DFT results

Calculations on B8 MgTe with PET-OMAD-S (machine-learned potential) yield a volume of 25.7 Å³/atom. Experiment gives MgTe (P63mc) a volume of 32.42 Å³/atom (diffraction).

With mBJ, we obtain for Cu2ScYO4 in P-3m1 (under biaxial strain of -3.6% in the (0001) plane) (remark: doubtful) a hole mass (harmonic mean over directions) of 2.838 m_e.

Calculations on Bi2NiTi6 in P-62m with PBEsol+SOC yield a density of states within about 0.2 eV of the Fermi level of 0.927 states/eV per atom.

With PET-OMat-S (machine-learned potential), we obtain for Ni2Pd3CoFe2 in R3m a formation energy of 0.04 eV/atom.

With HSE, we obtain for MgGeAs2 in I-42d (under biaxial strain of -1.2% in the (100) plane) a mean electron effective mass of 0.11 m_e.

With DFT-LDA, we obtain for AgTeS2 in Pmn21 (under biaxial strain of -1% in the (010) plane) (remark: doubtful: the average over energy may be far from the value at the Fermi level itself, and can even change the other way) a density of states within about 0.2 eV of the Fermi level of 0.224 states/eV per atom.

With r²SCAN, we obtain for VNaCs2ClF5 in I4mm (ferromagnetic (101) sheets with alternating magnetization) (remark: doubtful: it includes the strain energy of another functional's geometry) an energy relative to the ferromagnetic start of -0.41 meV per V atom.

With WC, we obtain for VHfBaSrO6 in F-43m (FM) a volume of 12.9 Å³/atom.